{"formula": "trigonal ordered In0.75Al0.25Sb0.25As0.75", "sg": "P3m1", "xc": "PET-MAD-S 1.6 (machine-learned potential)", "lowest zone-centre optic mode frequency (negative when imaginary) [1/cm]": 33.83}
{"formula": "hexagonal BaCl2", "sg": "P-62m", "case": "uniaxial strain ∥ [11-20]: -1.5%, transverse dimensions constant", "xc": "DFT-PBEsol", "average nearest-neighbour interatomic distance [Å]": 3.086, "minimum distance from Ba to its nearest neighbors [Å]": 2.989, "first-shell Ba bond distance (max.) [Å]": 3.324}
{"formula": "tetragonal Ba2SnZrO6", "sg": "P4/mmm", "xc": "DFT-PBEsol", "remark": "doubtful", "hole effective mass (harmonic mean over directions) [mₑ]": 1.095}
{"formula": "tetragonal ZrSiO4", "sg": "P4/nbm", "case": "under +4.5% shear between [100] and [001]", "xc": "DFT-r2SCAN", "elastic strain energy [meV atom⁻¹]": 7.642, "tangential stress [GPa]": 5.528}
{"formula": "trigonal MnRuCo2Pb2", "sg": "P-3m1", "xc": "DFT-PBEsol", "calculated electronic band gap [eV]": 0.0}
{"formula": "rhombohedral CaPb3S2Se2", "sg": "R-3m", "xc": "DFT-PBEsol", "density [g/cc]": 6.963, "average nearest-neighbour interatomic distance [Å]": 2.949, "unit-cell edge length a [Å]": 4.202, "length of lattice vector c [Å]": 41.35, "average nearest-neighbor distance at the 6-coordinate Ca site [Å]": 2.941}
{"formula": "Ca4Nb2O9", "sg": "P-3m1", "xc": "MACE-MPA-0 (machine-learned potential)", "formation energy [eV/atom]": -2.9}
{"formula": "hexagonal ScTi6Nb", "sg": "P-6m2", "case": "under +1.5% shear between [1-100] and [0001]", "xc": "DFT-PBEsol", "density of electronic states g(E) within roughly 0.2 eV on either side of the Fermi level [states/eV per atom]": 1.122, "elastic strain energy [meV atom⁻¹]": 0.428, "tangential stress [GPa]": 0.517}
{"formula": "monoclinic Bi4AsTe4I", "sg": "C2/m", "case": "+3% isotropic strain within the (100) plane", "xc": "PBE+D3(BJ)", "unit-cell edge length a [Å]": 19.38, "b-axis length [Å]": 4.463, "length of lattice vector c [Å]": 7.847, "density [g/cc]": 7.627, "average nearest-neighbour interatomic distance [Å]": 3.093, "minimum distance from I to its nearest neighbors [Å]": 3.301}
{"formula": "rhombohedral ordered Hf0.6Zr0.4N", "sg": "R-3m", "case": "at 12 gigapascals", "xc": "DFT-PBEsol", "density of electronic states g(E) within roughly 0.2 eV on either side of the Fermi level [states/eV per atom]": 0.308}
{"formula": "Sr3SnTi2O9", "sg": "P4/mmm", "xc": "DFT-PBE", "density [g/cc]": 5.383, "average nearest-neighbour interatomic distance [Å]": 2.140, "unit-cell edge length a [Å]": 4.002, "length of lattice vector c [Å]": 11.97, "average nearest-neighbor distance at the 6-coordinate Sn site [Å]": 2.028}
{"formula": "trigonal CdZn2S3", "sg": "P3m1", "case": "constrained to the CdZn2Se3 lattice", "xc": "SevenNet-l3i5 (machine-learned potential)", "polycrystalline shear modulus in the Voigt-Reuss-Hill approximation [GPa]": 21.16, "polycrystalline Young's modulus (Hill) [GPa]": 50.92, "C11 [GPa]": 56.35, "C12 [GPa]": 15.26, "C13 [GPa]": 10.67, "C33 [GPa]": 71.88}
{"formula": "hexagonal ordered AlIn0.5Ga0.5S3", "sg": "P-6m2", "xc": "DFT-PBEsol", "remark": "doubtful: the gap is so narrow that the bands may be inverted", "electron effective mass m* [mₑ]": 0.08}
{"formula": "wurtzite GaP", "xc": "PET-OMAD-S (machine-learned potential)", "mean atomic volume [A^3/atom]": 20, "measured": "GaP (F-43m): volume = 20.24 Å³/atom (diffraction)"}
{"formula": "TaVNb2S8", "case": "sheet, in-plane εxx = εyy = -2.4%", "xc": "DFT-PBE", "density of electronic states g(E) within roughly 0.2 eV on either side of the Fermi level [states/eV per atom]": 0.574, "maximum site-projected spin moment [μ_B]": 0.790, "mean in-plane 2D stress (positive = tensile) [N/m]": -2.475}
{"formula": "tetragonal Na2S", "sg": "P42/mnm", "xc": "GW (G0W0@PBE)", "remark": "doubtful: the k-mesh, or the interpolation on it, may be too coarse", "calculated smallest direct gap [eV]": 2.731}
{"formula": "wurtzite GaN", "sg": "P63mc", "case": "-0.75% biaxial strain in the (0001) plane", "xc": "DFT-r2SCAN", "mean atomic volume [A^3/atom]": 12, "measured": "unstrained GaN (P63mc): volume = 11.52 Å³/atom (diffraction)"}
{"formula": "ScAlN2", "sg": "R-3m", "xc": "DFT (LDA)", "mean atomic volume [A^3/atom]": 10}
{"formula": "hexagonal MnBi", "sg": "P63/mmc", "xc": "DFT-r2SCAN", "lowest zone-centre optic mode frequency (negative when imaginary) [1/cm]": 74.68}
{"formula": "orthorhombic Sc2AlN3", "sg": "Imm2", "xc": "WC", "calculated smallest direct gap [eV]": 2.468}
{"formula": "tetragonal CsPbFBr2", "sg": "P4/mmm", "case": "uniaxial strain ∥ [110]: -2.25%, transverse dimensions constant", "xc": "DFT-PBE", "hole effective mass (harmonic mean over directions) [mₑ]": 0.217, "elastic strain energy [meV atom⁻¹]": 2.128, "uniaxial stress (+ tensile, − compressive) [GPa]": -0.771}
{"formula": "trigonal InBNP", "sg": "P3m1", "xc": "r2SCAN+rVV10", "mean atomic volume [A^3/atom]": 15}
{"formula": "atokite (Pd3Sn)", "xc": "DFT-r2SCAN", "mean atomic volume [A^3/atom]": 16, "measured": "volume = 15.61 Å³/atom (diffraction)"}
{"formula": "ordered Cd0.5Zn0.5Cl2", "case": "sheet, in-plane εxx = εyy = +3.6%", "xc": "DFT (LDA)", "remark": "doubtful", "hole effective mass (harmonic mean over directions) [mₑ]": 1.379}
{"formula": "orthorhombic ordered Mg0.5Zn0.5O", "sg": "Pmmn", "case": "ε_[001] = +1.2%, uniaxial", "xc": "r2SCAN+rVV10", "calculated electronic band gap [eV]": 2.6, "measured": "Mg0.5Zn0.5O (alloy): band gap = 4.5 eV (film)"}
{"formula": "monoclinic Hf3PtSi4", "sg": "Pm", "xc": "DFT-PBEsol", "density of electronic states g(E) within roughly 0.2 eV on either side of the Fermi level [states/eV per atom]": 0.342}
{"formula": "monoclinic YLuTa2O8", "sg": "C2", "case": "ε_[010] = +2%, uniaxial", "xc": "DFT-PBEsol", "calculated smallest direct gap [eV]": 4.084}
{"formula": "orthorhombic TaTi2VSi4", "sg": "Pmmm", "xc": "DFT-PBE", "density [g/cc]": 6.259, "average nearest-neighbour interatomic distance [Å]": 2.550, "unit-cell edge length a [Å]": 3.527, "b-axis length [Å]": 4.428, "length of lattice vector c [Å]": 7.475, "average nearest-neighbor distance at the 12-coordinate Ta site [Å]": 2.791}
{"formula": "tetragonal CdPbSe2", "sg": "P4mm", "xc": "DFT (LDA)", "mean atomic volume [A^3/atom]": 26}
{"formula": "cubic B4P3N", "sg": "P-43m", "xc": "DFT-r2SCAN", "electron effective mass m* [mₑ]": 0.44}
{"formula": "monoclinic HfSnSe3Te", "sg": "Cm", "case": "+2% isotropic strain within the (100) plane", "xc": "PBE+D3(BJ)", "mean atomic volume [A^3/atom]": 27}
{"formula": "orthorhombic AlB2N3", "sg": "Imm2", "case": "under +0.75% shear between [010] and [001]", "xc": "PBE+D3(BJ)", "electron effective mass m* [mₑ]": 0.41}